Calculated properties

CsK2In2AlSe6 in C2
functional: r2SCAN+rVV10
net magnetization: 0.00 Bohr magnetons per atom

BeLi2O2 in No. 14
functional: r2SCAN
average volume per atom: 7.7 Å3/atom

Nb2CCl2 in P-3m1
functional: r2SCAN+rVV10
K_0: 34 GPa

Co4HfMn2Sb4Ta in No. 82
functional: r2SCAN
average volume per atom: 17.4 Å3/atom

Cu4KSe3 in No. 123, (0 0 1) surface plane
functional: r2SCAN
γ_surf: 0.33 J/m²

Bi2O7Sn2 in No. 19
functional: r2SCAN
G: 61 GPa
Young's modulus of elasticity: 155 GPa

BeB31ON31 in R3m, (11-20) surface
functional: r2SCAN
γ_surf: 2.82 J/m²

AlO in No. 194
functional: r2SCAN
volumetric mass density: 2.89 g/cm³
formation energy with respect to competing phases: 303 meV atom⁻¹
energy of cohesion: 5.67 eV/atom

GdO4Rb2Sc in No. 162, gap: HSE06, wavelength: 589, thickness: 500
functional: r2SCAN+rVV10 with independent particles and HSE06's gap, at 589 nm
refractive index at 589 nm (for photon energies below the direct gap): 1.92
refractive-index anisotropy Δn at 589 nm (when below the direct energy gap): 0.075

L10 PdZn in P4/mmm, (110) surface
functional: r2SCAN
WF: 4.40 eV

BiLuO2 in No. 166, neutral O monovacancy (VO)
functional: r2SCAN
net moment change per monovacancy (ΔM_vac): 0.00 μB

Pb3Ta4O13 in R3m
functional: r2SCAN
G: 81 GPa
Young's modulus of elasticity: 200 GPa

Ni6Co2O9 in P-31m
functional: HSE06
theoretical E_g^dir: 3.95 eV
volumetric mass density: 6.55 g/cm³
formation energy with respect to competing phases: 92 meV atom⁻¹

Ca2CdAs2 in Cmc21
functional: HSE06
theoretical band-gap energy: 1.57 eV
expt.: band gap 1.0 eV (UV/vis absorption)

BaCuP in No. 62, neutral Cu monovacancy (VCu), Cu-rich
functional: r2SCAN
E_f: 1.34 eV

SrBi2O4 in I4/mmm
functional: r2SCANh
average volume per atom: 18.1 Å3/atom

KPb2BiSe4 in C2/m
functional: r2SCAN+rVV10
ΔH_f: -0.79 eV/atom

Y3CuO6 in P-1
functional: r2SCAN+U+rVV10
theoretical E_g^dir: 1.29 eV

C4Hf3Nb in No. 194
functional: PBEsol
average volume per atom: 11.9 Å3/atom

In2Mg9N8 in No. 5
functional: r2SCAN
volumetric mass density: 3.65 g/cm³
formation energy with respect to competing phases: 88 meV atom⁻¹
energy of cohesion: 3.74 eV/atom

AsLaOSn in No. 164
functional: r2SCAN+rVV10
ΔH_f: -1.98 eV/atom

AgAuGaInO4 in No. 51
functional: the study of doping limits (r2SCAN, against HSE06's band edges)
n-type dopability limit below the conduction-band minimum (CBM): 0.20 eV
p-type pinning level E_pin − E_VBM: -1.20 eV

SnTe in No. 194
functional: r2SCAN+rVV10
net magnetization: 0.00 Bohr magnetons per atom

SrCo2Ga5 in Immm
functional: r2SCAN
G: 43 GPa
Young's modulus of elasticity: 105 GPa